Compound  Space group  Case  Functional  Remark  Result  measured
yttrium scandium zirconium phosphide Y2Sc2ZrP3  P212121  -  r2SCAN+rVV10  -  density 4.69 g/cm³; cohesive energy 5.56 eV/atom; states at Fermi level 0.633 per eV per atom  -
Cr6CN3  R3  -  r²SCAN  -  volume 9.7 Å³/atom  -
CSb7  P-3m1  -  r2SCAN+rVV10  -  formation energy 0.01 eV/atom  -
Fe5Si3  Pbam  double counting: fixed, bands: pbesol, kelvin: 600  PBEsol+DMFT at 600 K with a fixed double counting, paramagnetic  -  paramagnet's gap by DMFT 0.0 eV; mass enhancement by DMFT 2.62; electronic heat capacity coefficient γ by DMFT, per formula unit 100.1 mJ/(mol K²); paramagnet's largest lasting local moment along one axis by DMFT 1.26 μB; largest instantaneous local moment along one axis by DMFT 2.04 μB  Fe5Si3 (P63/mcm): band gap = 0 eV (metallic, no gap)
Sr5GeAs2  Pnma  -  HSE  -  computed least direct gap 0.75 eV; density 4.14 g/cm³  -
calcium iron nitride Ca2FeN3  C2/c  -  r²SCAN  -  largest atomic moment 2.18 μB; magnetisation 0.00 T; lead of parallel spins over the best other order -22 meV per magnetic atom  -
cobalt rhodium antimonide Co2RhSb3  P63/mcm  -  r2SCAN+rVV10  -  magnetic moment 0.00 μB/atom  -
vanadium tungsten silicide VWSi2  P1  -  r²SCAN  -  volume 13.2 Å³/atom  -
γ′-V2O5  Pnma  -  r²SCAN  -  volume 13.8 Å³/atom  V2O5 (Pmmn): volume = 12.80 Å³/atom (292 K, diffraction)
intermetallic CoGa2  P4/mmm  -  r²SCAN  -  density 7.51 g/cm³; energy above competing phases -11 meV/atom; cohesive energy 3.67 eV/atom; states at Fermi level 0.52 per eV per atom  -
technetium osmium boride TcOsB4  P-6m2  (10-11) facet  r²SCAN  -  surface energy 3.24 J/m2  -
Mg5MnV2O8  Pm  -  r2SCAN+U  -  formation energy -2.67 eV/atom  -
HfO(NO3)2  R-3  -  r2SCAN+rVV10  -  volume 13.7 Å³/atom  -
tin niobium oxide SnNbO3  C2/c  -  r2SCAN+rVV10  -  formation energy -2.26 eV/atom  -
manganese molybdenum oxide Mn2MoO5  I41/amd  -  r2SCAN+U  -  largest atomic moment 4.22 μB; magnetisation 0.00 T; lead of parallel spins over the best other order -36 meV per magnetic atom  -
MgRu2Se5  Pca21  -  r2SCAN+rVV10  -  formation energy -0.71 eV/atom  -
manganese aluminum silicide Mn4Al3Si5  C2  -  r²SCAN  -  largest atomic moment 1.55 μB; magnetisation 0.00 T  -
Mo9Ge  P-1  -  r²SCAN  -  volume 15.5 Å³/atom  -
LiInSnP2S  Pca21  gap: HSE06, wavelength: 589, thickness: 500  r2SCAN with independent particles and HSE06's gap, at long wavelengths  -  long-wave refractive index by independent particles 2.72; long-wave birefringence by independent particles 0.041  -
magnesium titanium nitride Mg3TiN3  P63/mmc  -  r²SCAN  the magnetic order is undecided  largest atomic moment 0.71 μB; magnetisation 0.14 T; size of the spin polarisation at Fermi level 90 %; lead of parallel spins over the best other order 0.0 meV per magnetic atom  -
intermetallic CaNb4Pd2  Cmmm  -  r²SCAN  -  magnetic moment 0.00 μB/atom  -
LiLuScTaO6  Pm  -  an optimally tuned hybrid (PBE-based, with a spin-orbit correction)  -  computed excess of the least direct gap over the band gap, by the optimally tuned hybrid 0.00 eV  -
intermetallic FeRh3Bi12  R-3  double counting: fixed, bands: pbesol, kelvin: 600  PBEsol+DMFT at 600 K with a fixed double counting  -  magnetic ions' share of the states at the poorer edge of the gap by DMFT, taken as 0 if there is no gap or a wide band sets it 0.00 %  -
cesium vanadium selenide CsVSe2  I-42d  -  r2SCAN+rVV10  -  formation energy -1.12 eV/atom  -
Ti3Mo2Mn4Al3C6  Cmcm  double counting: fixed, bands: r2scan, kelvin: 600  r2SCAN+DMFT at 600 K with a fixed double counting  -  magnetic ions' share of the states at the poorer edge of the gap by DMFT, taken as 0 if there is no gap or a wide band sets it 0.00 %  -
ruthenium carbide Ru7C  P-3m1  -  r²SCAN  -  density 11.91 g/cm³; energy above competing phases 55 meV/atom; cohesive energy 6.41 eV/atom  -
SrHgSb2O7  Imma  -  HSE  -  volume 13.0 Å³/atom  -
MnAlO3(OH)  Pm  -  r²SCAN  -  largest atomic moment 2.45 μB; magnetisation 0.00 T; lead of parallel spins over the best other order -12 meV per magnetic atom  -
cobalt nitride Co2N  P-4m2  -  r²SCAN  -  computed band gap 0.00 eV  -
Ba2Hg6Sc3CrOs4O24  R-3  -  r2SCAN+rVV10  -  largest atomic moment 2.42 μB; magnetisation 0.07 T; lead of parallel spins over the best other order -110 meV per magnetic atom  -
Al2SiO5  C2/m  -  r²SCAN  -  formation energy -3.02 eV/atom  Al2SiO5 (phase not stated): formation enthalpy = -2590.3 kJ/mol (298 K)
pyrochlore Y2Hf2O7  -  -  r²SCAN  -  shear modulus 103 GPa; Young's modulus 260 GPa  -